Calculated properties

MS2 gives cadmium zinc sulfide (CdZnS2) [P-4m2, No. 115] a volume of 22 Å³/atom.

PET-OMAD-S (machine-learned potential) predicts that zincblende BeTe has a mean lattice thermal conductivity at 300 K of 89.32 W/(m K) and a mean lattice thermal conductivity at 300 K with a single isotope of each element of 174.1 W/(m K).

DFT-PBE gives intermetallic AlAg [R-3m, No. 166] a density of states within about 0.2 eV of the Fermi level of 0.333 states/eV per atom and a mean Fermi velocity of 9.798 10⁵ m/s.

Experimentally, unstrained TiC (NaCl type, Fm-3m) has a resistivity of 50 μΩ cm. DFT-PBEsol predicts that rocksalt TiC (-1% uniaxial strain along [111]) has a phonon-limited resistivity at 300 K of 12 μΩ cm.

DFT-PBEsol gives ScAl3 [Pm-3m] (on the lattice of ScPt3) an electron-phonon coupling constant λ of 0.158 and an electrons' mean free path at 300 K of 29.27 nm.

DFT (r2SCAN) predicts that tantalum titanium carbide (TaTiC2) [P4/mmm, No. 123] has a formation energy of -1.0 eV/atom.

DFT (LDA) predicts that rubidium niobium oxide (Rb3NbO8) [I-42m, No. 121] has a formation energy of -1.7 eV/atom.

r2SCAN+SOC gives WGeC2 [P3m1, No. 156] a calculated band gap of 0.0 eV.

DFT (LDA) gives intermetallic AgPt [P4/mmm, No. 123] a volume of 15 Å³/atom.

DFT (r2SCAN) predicts that molybdenum vanadium nitride (MoVN2) [P-6m2, No. 187] (on the lattice of NbVN2) has a resistivity from phonons at 300 K (in the basal plane) of 14.20 μΩ cm, a resistivity from phonons at 300 K (along c) of 201.7 μΩ cm, an electron-phonon coupling constant λ of 0.356 and an electrons' mean free path at 300 K of 6.194 nm.

DFT-PBEsol predicts that B2PSb [R3m, No. 160] (+1% biaxial strain in the (0001) plane) has a strain normal to the (0001) plane of -0.264 %.

DFT (LDA) gives antifluorite Li2Te (+2.4% uniaxial strain along [111]) a calculated band gap of 2.3 eV.

DFT (r2SCAN) predicts that hafnium titanium carbide (HfTi3C4) [P4/mmm, No. 123] has a bulk modulus of 252 GPa.

SCAN gives HfSiC2 [R3m, No. 160] (+2.4% biaxial strain in the (0001) plane) a volume of 14 Å³/atom.

DFT-PBEsol gives zincite (ZnO) (+2.25% uniaxial strain along [0001], other dimensions held) a lowest optical phonon at the zone centre (negative if imaginary) of 89.58 cm⁻¹.

DFT-PBEsol predicts that B2 ZnAu [Pm-3m, No. 221] has a density of states within about 0.2 eV of the Fermi level of 0.221 states/eV per atom, a Drude plasma energy (mean over directions) of 9.497 eV and a resistivity times mean free path, ρλ (mean over directions) of 8.128 10⁻¹⁶ Ω m².

DFT-PBEsol predicts that potassium tantalum oxide (KTaO3) [Pm-3m, No. 221] (-3.6% biaxial strain in the (001) plane, other dimensions held) (remark: doubtful) has a hole mass (harmonic mean over directions) of 1.369 m_e.

DFT-PBEsol gives rocksalt YAs [Fm-3m, No. 225] (-4.5% biaxial strain in the (001) plane) (remark: doubtful) a Drude plasma energy (in the basal plane) of 2.982 eV.

In the lab, RuGa (Pm-3m) at ambient pressure shows a = 3.01 Å (diffraction). DFT-PBEsol predicts that B2 RuGa [Pm-3m] (at 1.5 GPa) has a lattice constant a of 2.983 Å, a density of 10.69 g/cm³, a mean distance to the nearest neighbour of 2.583 Å, a shortest distance from Ru to its first shell of neighbours of 2.583 Å, a longest distance from Ru to its first shell of neighbours of 2.583 Å and a change in volume of -0.654 %.

PBE+D3(BJ) gives H2CdO2 [P-3m1] (-2.4% biaxial strain in the (0001) plane) a shear modulus (Hill average) of 22.92 GPa, a Young's modulus (Hill average) of 60.12 GPa, an elastic constant C11 of 114.1 GPa, an elastic constant C12 of 61.36 GPa and an elastic constant C13 of 26.51 GPa.

DFT-PBEsol predicts that intermetallic RuCu2Al [F-43m, No. 216] has a volume of 12 Å³/atom.

HSEsol predicts that NaCl-type BaTe (+0.75% uniaxial strain along [110]) has a calculated smallest direct gap of 2.584 eV.

SCAN predicts that indium aluminum nitride (InAlN2) [R-3m, No. 166] (+3.38% shear strain between [1-100] and [0001]) (remark: doubtful) has a mean electron effective mass of 0.34 m_e.

PET-OMat-S (machine-learned potential) predicts that CoNiSn2 [P4/mmm] has an elastic constant C44 of 6.18 GPa, a Poisson's ratio (Hill average) of 0.463, a longitudinal speed of sound in a polycrystal of 3.536 km/s, a transverse speed of sound in a polycrystal of 0.933 km/s and an elastic Debye temperature of 125.9 K.